## Zr4Ir4Si7 (No. 139)
DFT (r2SCAN) results
volume: 16 Å³ per atom

## EuH2S2 (P21/m)
r²SCAN+rVV10 results
magnetic moment: 1.4 μB per atom

## Na2LiBi (P63/mmc)
derived from the RPA on formation and cohesion (on PBEsol's orbitals) results
formation energy per Na atom by the RPA: -1.08 eV

## Y2Co2ZnSi3 (No. 38)
DFT (r2SCAN) results
shear modulus: 90 GPa
Young's modulus: 219 GPa

## Sr2VH2O2 (No. 139)
DFT (r2SCAN) results
magnetic moment: 0.0 μB per atom

## La2MgRuO6 (No. 14)
DFT (r2SCAN) results
formation energy: -2.9 eV per atom

## Rb5AgO2(CO3) (Pmm2)
DFT (r2SCAN) results
volume: 25 Å³ per atom

## MnAl2O(BO3)2 (No. 148)
r²SCAN+U results
calculated least direct gap: 4.34 eV

## Ba2PoTe4 (No. 12)
r²SCAN+rVV10 results
magnetic moment: 0.0 μB per atom

## ReMnSi (Pnma)
DFT-PBEsol results
magnetisation μ0M in PBEsol: 0.00 T

## NpPd2Ge2 (No. 139)
DFT-PBE results
volume: 19 Å³ per atom

## Eu2IrH6Cl (No. 166)
DFT-PBE results
density: 6.23 g/cm³
energy above competing phases: 29 meV/atom
cohesive energy: 3.43 eV/atom

## CsTlSn2Te6 (P1)
DFT (r2SCAN) results
formation energy: -0.4 eV per atom

## K2NaLaAs2 (Ibam)
DFT (r2SCAN) results
formation energy: -0.9 eV per atom

## Hf3Au2 (P4/nmm)
DFT (r2SCAN) results
calculated band gap: 0.0 eV

## AgAsO3 (No. 2)
DFT-PBEsol results
density: 6.34 g/cm³

## CsTlF2 (No. 166)
r²SCAN+rVV10 results
formation energy: -2.4 eV per atom

## γ-Ag2WO4 (No. 227)
r²SCAN+rVV10 results
volume: 14 Å³ per atom

## HfTaC2 (R-3m)
DFT (r2SCAN) results
volume: 12 Å³ per atom

## PdSe2Br6 (No. 12)
HSEsol results
formation energy: -0.2 eV per atom

## Sc2Mn3Fe (R-3m)
DFT (r2SCAN) results
calculated band gap: 0.0 eV

## Co2TeO6 (P21212), no spin
r²SCAN+U results
volume: 10 Å³ per atom

## Cs2TeO3 (No. 156)
r²SCANh results
formation energy: -1.5 eV per atom

## BrCl (No. 12)
r²SCAN+rVV10 results
magnetic moment: 0.0 μB per atom

## Zr2BSe2 (P-3m1)
r²SCAN+rVV10 results
density: 5.65 g/cm³
energy above competing phases: 377 meV/atom
cohesive energy: 5.80 eV/atom
states at Fermi level: 0.38 per eV per atom

## Ni2TiSn (No. 194)
DFT (r2SCAN) results
volume: 15 Å³ per atom
observed: Ni2TiSn (Fm-3m): volume = 14.11 Å³/atom (diffraction)

## Ba3Ho4O9 (No. 146)
hybrid DFT (HSE06) results
density: 7.55 g/cm³
energy above competing phases: 1 meV/atom

## Cs5Co3O8 (No. 5)
r²SCAN+U results
remark: the magnetic order is undecided
largest atomic moment: 2.88 μB
magnetisation: 0.20 T
lead of parallel spins over the best other order: -237 meV per magnetic atom

## perovskite LaWN3
DFT-PBE results
bulk modulus: 169 GPa

## Sm2Mg5Ni2Cd (C2/m)
r²SCAN+U results
energy of the trivalent state above the divalent one: -0.64 eV per ion
shrinkage in volume from the divalent to the trivalent state: 4.6 %

## CaMn2As2 (No. 164)
DFT-PBE results
volume: 21 Å³ per atom

## Ca3CdS4 (No. 221)
hybrid DFT (HSE06) results
calculated band gap: 1.2 eV